With r²SCAN, we obtain for BeNiMn2 (P4/nmm) a largest atomic moment of 3.50 μB, a magnetisation of 0.11 T and a size of the spin polarisation at Fermi level of 2 %. Calculations on CrTiO3 (Cc) with r2SCAN+U yield a largest atomic moment of 2.37 μB, a magnetisation of 0.46 T and a lead of parallel spins over the best other order of -39 meV per magnetic atom. Calculations on MgCuF4 (Cmmm) with r2SCAN+U yield a largest atomic moment of 0.83 μB, a magnetisation of 0.00 T and a lead of parallel spins over the best other order of -2 meV per magnetic atom. With r²SCAN, we obtain for Al3Ir2Mn (P-3m1) a largest atomic moment of 3.62 μB, a magnetisation of 0.00 T, a size of the spin polarisation at Fermi level of 0.00 % and a lead of parallel spins over the best other order of -65 meV per magnetic atom. In experiments on MnO2 (P42/mnm), the ordered moment is 2.34 μB (rutile, for Mn, neutron scattering). Calculations on β-MnO2 with r²SCAN yield a largest atomic moment of 2.39 μB, a magnetisation of 0.00 T and a lead of parallel spins over the best other order of -58.8 meV per magnetic atom. Calculations on Ti2FeSbO8 (C2/m) with r2SCAN+U yield a largest atomic moment of 4.03 μB, a magnetisation of 0.00 T and a lead of parallel spins over the best other order of -6 meV per magnetic atom. Calculations on Ti3Mn2GeO12 (Cmmm) with r2SCAN+U yield a largest atomic moment of 2.62 μB, a magnetisation of 0.00 T and a lead of parallel spins over the best other order of -5 meV per magnetic atom. Calculations on TiPtPdFeO6 (Cccm) with r2SCAN+U yield a largest atomic moment of 3.54 μB, a magnetisation of 0.00 T and a lead of parallel spins over the best other order of -5 meV per magnetic atom. With r²SCAN, we obtain for Mn3CoB4 (Amm2) a largest atomic moment of 2.38 μB, a magnetisation of 1.32 T, a size of the spin polarisation at Fermi level of 5 % and a lead of parallel spins over the best other order of 17 meV per magnetic atom. Calculations on TiCl2 (P63/mmc) with HSE06+D3 yield a largest atomic moment of 1.20 μB and a magnetisation of 0.00 T. With r²SCAN, we obtain for AuTa (P4/nmm) (remark: the magnetic order is undecided) a largest atomic moment of 0.28 μB, a magnetisation of 0.00 T, a size of the spin polarisation at Fermi level of 0.00 % and a lead of parallel spins over the best other order of -1 meV per magnetic atom. With r²SCAN, we obtain for Cs2Co3CuAs4 (C222) a largest atomic moment of 1.49 μB, a magnetisation of 0.00 T, a size of the spin polarisation at Fermi level of 0.00 % and a lead of parallel spins over the best other order of -28 meV per magnetic atom. Calculations on NiB4O7 (F-43m) with r2SCAN+U yield a largest atomic moment of 1.71 μB, a magnetisation of 0.00 T and a lead of parallel spins over the best other order of -11 meV per magnetic atom. Calculations on FeMnO3 (P21) with r2SCAN+U yield a largest atomic moment of 3.88 μB, a magnetisation of 0.33 T and a lead of parallel spins over the best other order of -127 meV per magnetic atom. With r2SCAN+rVV10, we obtain for PbRe2O6 (R-3m) (remark: the magnetic order is undecided) a largest atomic moment of 0.47 μB, a magnetisation of 0.00 T, a size of the spin polarisation at Fermi level of 0.00 % and a lead of parallel spins over the best other order of -5 meV per magnetic atom. Calculations on PbBiFeTiO6 (Pc) with r2SCAN+U yield a largest atomic moment of 3.93 μB, a magnetisation of 0.00 T and a lead of parallel spins over the best other order of -87.1 meV per magnetic atom. With r2SCAN+U, we obtain for LiTlFe4O8 (F-43m) a largest atomic moment of 3.99 μB, a magnetisation of 0.00 T and a lead of parallel spins over the best other order of -24 meV per magnetic atom. With r²SCAN, we obtain for ReNbCrBa2KO9 (P63/mmc) (remark: the magnetic order is undecided) a largest atomic moment of 2.32 μB, a magnetisation of 0.00 T, a size of the spin polarisation at Fermi level of 0.00 % and a lead of parallel spins over the best other order of 0.0 meV per magnetic atom. With r2SCAN+U, we obtain for Ni2O3 (R-3c) a largest atomic moment of 1.17 μB, a magnetisation of 0.51 T, a size of the spin polarisation at Fermi level of 100 % and a lead of parallel spins over the best other order of 36 meV per magnetic atom. Calculations on MnLi2F4 (P4122) with r2SCAN+U (remark: the magnetic order is undecided) yield a largest atomic moment of 4.21 μB, a magnetisation of 0.77 T and a lead of parallel spins over the best other order of 0.0 meV per magnetic atom. Calculations on Co2Fe9VSi4 (Cmmm) with r²SCAN yield a largest atomic moment of 2.85 μB, a magnetisation of 1.27 T, a size of the spin polarisation at Fermi level of 40 % and a lead of parallel spins over the best other order of 49 meV per magnetic atom. Calculations on Ga2Mn6Ba3KAs8 (P-3m1) with r²SCAN yield a largest atomic moment of 4.06 μB, a magnetisation of 0.00 T, a size of the spin polarisation at Fermi level of 0.00 % and a lead of parallel spins over the best other order of -207 meV per magnetic atom. With r2SCAN+U, we obtain for NiBr2O6 (P3) (remark: the magnetic order is undecided) a largest atomic moment of 1.72 μB, a magnetisation of 0.19 T and a lead of parallel spins over the best other order of 0.0 meV per magnetic atom. Calculations on KHgZnF6 (F-43m) with r²SCAN (remark: the magnetic order is undecided) yield a largest atomic moment of 0.06 μB, a magnetisation of 0.02 T, a size of the spin polarisation at Fermi level of 1 % and a lead of parallel spins over the best other order of 2 meV per magnetic atom.